Calculated properties

Ba₂PbCeO₆ (space group P2₁/c) by DFT (r2SCAN) → calculated direct band gap 2.51 eV
LaCoPO (lanthanum cobalt phosphide oxide) (space group P4/nmm) by DFT (r2SCAN) → volume 16 Å^3/atom
CsP (space group P2₁2₁2₁) by r2SCAN+rVV10 → mass density 4.00 g/cm³, energy above the convex hull of competing phases 5 meV per atom, E_coh per atom 2.74 eV/atom
YGa₂ (space group Fd3̄m) by DFT (r2SCAN) → volume 19 Å^3/atom; vs measured: YGa2 (P6/mmm): volume = 21.10 Å³/atom (diffraction)
Zr₆Pt₁₆Si₇ (space group Fm3̄m), compare: mixture by LDA against the same mixture → LDA energy relative to the mixture of competing phases 42 meV per atom
TiAuIn (space group F-43m) by DFT (r2SCAN) → magnetic moment 0.0 Bohr magnetons per atom
Li2Lu2FeO5 (space group P21/m) by DFT (r2SCAN) → ΔEf -2.8 eV/atom
VMoC₂ (space group R3̄m) by DFT (r2SCAN) → mass density 7.36 g/cm³, E_coh per atom 6.58 eV/atom, density of states at the Fermi level 0.55 per eV per atom
MnRuRhAs (space group P4/nmm) by DFT (r2SCAN) → magnetic moment 1.2 Bohr magnetons per atom
U₃B₂N₃ (space group Cmmm), anion: N by DFT (r2SCAN) → reaction energy for hydrolysis to NH₃ -2.59 eV per H₂O
BaHgO₂ (space group P3̄1m) by hybrid DFT (HSE06) → calculated VBM–CBM gap 3.4 eV
CaMgMnBi₂ (space group P3̄m1) by DFT (r2SCAN) → mass density 6.11 g/cm³, energy above the convex hull of competing phases 4 meV per atom, E_coh per atom 2.88 eV/atom
NiCoAlO₄ (space group P2/c) by r2SCAN+U → mass density 5.31 g/cm³, energy above the convex hull of competing phases 33 meV per atom
Cs₂NaLuF₆ (space group Fm3̄m) by PBEsol, at the ground state's structure → estimated depth of the Ce³⁺ 5d level below the conduction band edge 0.59 eV
Cu2Sb-type MnZnSb (space group P4/nmm) by DFT (r2SCAN) → ΔEf -0.1 eV/atom
CoS (cobalt monosulfide) (space group F4̄3m) by DFT (r2SCAN) → calculated direct band gap 0.90 eV
Mg₂Pt₂Pb (space group P4/mbm) by DFT (r2SCAN) → volume 18 Å^3/atom
CsCl-type TmAu (space group Pm-3m) by DFT (PBE) → volume 22 Å^3/atom; vs measured: volume = 21.73 Å³/atom (diffraction)
LiAl(CN2)2 (space group Pnnm) by DFT (r2SCAN) → mass density 2.41 g/cm³, energy above the convex hull of competing phases 15 meV per atom, E_coh per atom 5.58 eV/atom
GdCuGa (space group Pnma) by DFT (r2SCAN) → magnetic moment 2.5 Bohr magnetons per atom
Sc3CoNi2Sb3 (space group I-4m2) by DFT (r2SCAN) → mass density 6.65 g/cm³, energy above the convex hull of competing phases 39 meV per atom, E_coh per atom 4.62 eV/atom, density of states at the Fermi level 0.37 per eV per atom
Ba₃V₂S₈ (space group R3̄m), no spin by DFT (PBE) → ΔEf -1.2 eV/atom
TeO₂F₂ (space group R3̄c) by hybrid DFT (HSE06) → calculated direct band gap 3.68 eV
Sr2CoSbO6 (space group P-1) by DFT (r2SCAN) → magnetic moment 0.0 Bohr magnetons per atom
BaTiSe₃ (barium titanium selenide) (space group P6₃mc) by r2SCAN+rVV10 → volume 26 Å^3/atom
EuCr₂O₄ (space group P2/c) by r2SCAN+U → mass density 6.10 g/cm³, energy above the convex hull of competing phases 31 meV per atom
Ta2Ir6B (space group Fm-3m) by DFT (PBE) → mass density 19.58 g/cm³, energy above the convex hull of competing phases 88 meV per atom, E_coh per atom 7.93 eV/atom, density of states at the Fermi level 0.48 per eV per atom
Ho2Au5 (space group P21/m) by DFT (PBE) (remark: 4f moments left out) → magnetic moment 0.0 Bohr magnetons per atom
AgSnTe2 (space group Pmmn) by DFT (r2SCAN) → magnetic moment 0.0 Bohr magnetons per atom
CdCrO3(SO4) (space group P-1) by DFT (r2SCAN) → ΔEf -1.6 eV/atom
Rb2SrS2 (space group Ibam) by DFT (r2SCAN) → volume 38 Å^3/atom
Ba3FeO5 (space group I4/mcm) by DFT (PBE) → ΔEf -2.2 eV/atom